DFT results

DFT-HSE06 run on rhombohedral Al2 As3 In2 P1 (space group R3m) finished: calculated lowest direct band-gap energy E_dir = 1.508 eV
BEEF-vdW run on orthorhombic F2 Ge1 (space group P212121) (remark: doubtful: it relaxed to a cell whose proportions differ from the given one's by over 8%) finished: calculated lowest direct band-gap energy E_dir = 4.587 eV
GW (G0W0@r2SCAN) run on orthorhombic Ag2 Ge1 S3 (space group Cmc21) finished: calculated lowest direct band-gap energy E_dir = 1.591 eV; vs expt.: smallest direct gap = 2.13 eV (powder, UV-vis diffuse reflectance)
GLLB-SC run on rhombohedral Br6 Pd1 Sr1 (space group R-3) finished: calculated lowest direct band-gap energy E_dir = 1.803 eV
DFT-HSE06 run on HgBe4S5 (space group I-4m2), -3% uniaxial strain along [110] finished: calculated lowest direct band-gap energy E_dir = 3.003 eV
DFT-HSE06 run on Ga3Al2AsP4 (space group Imm2) finished: calculated lowest direct band-gap energy E_dir = 2.220 eV, directionally averaged hole effective mass (harmonic mean) = 0.286 m_e
DFT (LDA) run on monoclinic Ba1 Cd2 Cs2 Se4 (space group C2/m), +3.6% uniaxial strain parallel to [100] finished: calculated lowest direct band-gap energy E_dir = 1.192 eV
DFT-HSE06 run on tetragonal Ag1 C2 K1 (space group P4/mmm), -1.5% biaxial strain parallel to (110) finished: calculated lowest direct band-gap energy E_dir = 3.557 eV, strain energy per atom = 5.682 meV per atom, mean biaxial stress (tension positive) = -2.557 GPa
DFT-HSE06 run on tetragonal Ag1 Ga1 Hg2 Te4 (space group I-42m) finished: calculated lowest direct band-gap energy E_dir = 0.556 eV
DFT-HSE06 run on orthorhombic Bi2 Cs1 F7 (space group Cmmm), pressurized to 2.5 GPa finished: calculated lowest direct band-gap energy E_dir = 4.965 eV
DFT-HSE06 run on hexagonal Na1 Sb1 Zn1 (space group P-6m2) finished: calculated lowest direct band-gap energy E_dir = 1.238 eV
DFT-r2SCAN run on trigonal Hg2 Mg4 Se1 Te5 (space group P3m1), +0.8% uniaxial strain parallel to [11-20] finished: calculated lowest direct band-gap energy E_dir = 0.259 eV
DFT-HSE06 run on wurtzite LaN finished: calculated lowest direct band-gap energy E_dir = 2.452 eV
DFT-HSE06 run on rhombohedral Mg4 S4 Sn1 Te1 (space group R3m) finished: calculated lowest direct band-gap energy E_dir = 2.310 eV, directionally averaged hole effective mass (harmonic mean) = 0.457 m_e
DFT-HSE06 run on rhombohedral Au1 C1 N1 S1 (space group R3m) finished: calculated lowest direct band-gap energy E_dir = 2.421 eV
DFT-HSE06 run on monoclinic Mg2 Se3 Sn2 Te1 (space group Cm) finished: calculated lowest direct band-gap energy E_dir = 1.107 eV
DFT-HSE06 run on orthorhombic Be1 S2 Se2 Zn3 (space group Cmm2) finished: calculated lowest direct band-gap energy E_dir = 3.253 eV
DFT-HSE06 run on trigonal As1 Ga1 In5 P5 (space group P3m1) finished: calculated lowest direct band-gap energy E_dir = 0.949 eV
DD-r2SCANH run on Zn2STe (space group R3m), +5.4% shear strain between [0001] and [1-100] finished: calculated lowest direct band-gap energy E_dir = 1.543 eV
RS-DDH run on pyrite-type GeN2, +1% biaxial strain parallel to (001) finished: calculated lowest direct band-gap energy E_dir = 4.095 eV
MS2 run on Ti2N2O (space group I4/mmm) finished: calculated lowest direct band-gap energy E_dir = 1.407 eV
DFT-HSE06 run on orthorhombic Al3 As1 P2 (space group Imm2), pressurized to 3 GPa finished: calculated lowest direct band-gap energy E_dir = 2.231 eV
DFT-HSE06 run on orthorhombic As5 Ga2 In3 (space group Imm2), keeping the In3Ga2P5 lattice finished: calculated lowest direct band-gap energy E_dir = 1.317 eV
HISS run on trigonal Hg1 Mg2 Se8 Zn5 (space group P3m1) finished: calculated lowest direct band-gap energy E_dir = 1.914 eV, directionally averaged hole effective mass (harmonic mean) = 0.416 m_e